Computed values

According to PBE0@PBE, ordered Ga$_{0.5}$Al$_{0.5}$N in No. 160 ((0001)-plane biaxial strain: -0.8%) has a computed lowest direct bandgap of 4.737 eV.
According to r²SCAN+D3(BJ), MgLi$_{2}$O$_{2}$ in No. 164 has a computed lowest direct bandgap of 6.074 eV.
At the GW (G0W0 from PBE) level, beryllium telluride in No. 216 shows a computed lowest direct bandgap of 4.625 eV. Experimentally, it has a smallest direct gap of 4.2 eV.
According to PBE0, aluminium phosphate in No. 82 has a computed lowest direct bandgap of 8.304 eV.
According to HSE06@PBE, CdCl2-type cadmium(II) bromide in No. 166 (pressure: 1 GPa) has a computed lowest direct bandgap of 3.965 eV. Experiment gives CdBr2 (R-3m) at ambient pressure a band gap of 4.47 eV.
At the GGA-PBE level, rutile germania in No. 136 ((100)-plane biaxial strain: +3%) shows a computed lowest direct bandgap of 1.220 eV. Measurements on unstrained GeO2 (rutile, P42/mnm) find a band gap of 4.68 eV (10 K, optical absorption).
At the GGA-PBE level, clausthalite (lead(II) selenide) ((001)-plane biaxial strain: -1.6%) (remark: doubtful: the gap is so narrow that the bands may be crossed or inverted) shows a computed lowest direct bandgap of 0.133 eV. Measurements on unstrained PbSe (rocksalt, Fm-3m) find a smallest direct gap of 0.29 eV (300 K, direct).
According to r²SCAN+D4, sodium bromide in No. 63 has a computed lowest direct bandgap of 4.519 eV. When NaBr (NaCl structure, Fm-3m) is measured, the band gap is 7.5 eV.
According to PBE0@PBE, wurtzite gallium(III) nitride in No. 186 has a computed lowest direct bandgap of 3.863 eV. Experiment gives GaN (P63mc) a band gap of 3.4 eV (hexagonal).
According to GGA-PBEsol, wurtzite gallium(III) phosphide has a computed lowest direct bandgap of 1.296 eV. When GaP (P63mc) is measured, the band gap is 2.19 eV (nanostructure, film, 10 K, photoluminescence excitation).
At the GGA-PBE level, Na$_{2}$HgO$_{2}$ in No. 139 ((001)-plane biaxial strain: -3%) shows a computed lowest direct bandgap of 1.768 eV.
According to HSE, Al2BAs3 in P3m1 has a computed lowest direct bandgap of 1.115 eV.